First-principles data

[DD-RSH-CAM with spin-orbit coupling] diamond-cubic germanium: theoretical energy band gap = 0.59 eV
[r2SCAN+rVV10] CaRhAs2 in Cmcm: theoretical energy band gap = 0.00 eV
[HSE06] Ga2P4Sr3 in C2/c: theoretical energy band gap = 1.78 eV
[HSE06+D3] SmRuH4 in Cmcm (remark: 4f levels left out): theoretical energy band gap = 0.00 eV
[HSE06] Li6NbO6Rb in R-3m: theoretical energy band gap = 5.43 eV
[r2SCAN] MnIrBr6 in R-3: theoretical energy band gap = 0.00 eV
[HSE06] chalcopyrite lithium indium ditelluride: theoretical energy band gap = 2.32 eV [experiment: band gap 1.5 eV (tetragonal, direct)]
[r2SCAN+rVV10] Ga2Te5 (digallium pentatelluride) in I4/m: theoretical energy band gap = 1.18 eV [experiment: Ga2Te5 (I4/m): smallest direct gap 1.36 eV (film, optical absorption corrected for scattering)]
[HSE06] O6P2Pd in Pmna: theoretical energy band gap = 3.99 eV
[r2SCAN+U] O4Ti2V in Fdd2: theoretical energy band gap = 0.62 eV
[HSE06] SrZnO2 (strontium zincate) in Pnma: theoretical energy band gap = 3.85 eV [experiment: SrZnO2 (Pnma): band gap 3.95 eV (nanostructure, optical absorption edge)]
[HSE06] CsGaS2-mC16: theoretical energy band gap = 4.23 eV
[HSE06] Lu2O7Zr2 in C2/m: theoretical energy band gap = 5.82 eV
[HSE06] perovskite O3VYb: theoretical energy band gap = 1.36 eV
[HSE06] tetragonal strontium tungsten oxide: theoretical energy band gap = 6.07 eV
[HSE06] Mn2In2O7 in Fd-3m: theoretical energy band gap = 2.64 eV
[HSE06] Se4Sn3Sr in R-3m: theoretical energy band gap = 0.45 eV
[HSE06] Al4SnO8 in C2/m: theoretical energy band gap = 5.47 eV
[TASK] BCuHg2S4 in I-4: theoretical energy band gap = 0.75 eV
[HSE06] fergusonite LuNbO4 in C2/c: theoretical energy band gap = 5.30 eV
[DD-r2SCANH with spin-orbit coupling] Ag2HfTe3 in C2/m: theoretical energy band gap = 1.06 eV
[PBE0] ordered Sr0.8Ca0.2O in R-3m: theoretical energy band gap = 5.56 eV
[HSE06] BaCdO2 in Pnma: theoretical energy band gap = 2.26 eV
[HSE06] CdCu2S2Se2Sn in C2: theoretical energy band gap = 0.88 eV
[HSE06] P2S6Sn in R3: theoretical energy band gap = 2.16 eV [experiment: band gap 2.3 eV (layered rhombohedral R3, single crystal, UV-Vis-NIR transmission)]
[HSE06] FeO4SmSr in I4mm (remark: 4f levels left out): theoretical energy band gap = 3.61 eV
[r2SCAN+rVV10] Ag4CaY3 in P4/mmm: theoretical energy band gap = 0.00 eV
[r2SCAN+rVV10] ordered Mg0.5Zn0.5Se in P-4m2: theoretical energy band gap = 2.42 eV
[r2SCANh] Ga2GeTe in I-42d: theoretical energy band gap = 1.18 eV
[DD-RSH-CAM with spin-orbit coupling] BaHfO6SrZr in F-43m: theoretical energy band gap = 6.18 eV
[r2SCAN+rVV10] AuNb2Se6 in C2/m: theoretical energy band gap = 0.00 eV
[DD-RSH-CAM with spin-orbit coupling] Be2GeO7Y2 in P-421m: theoretical energy band gap = 8.03 eV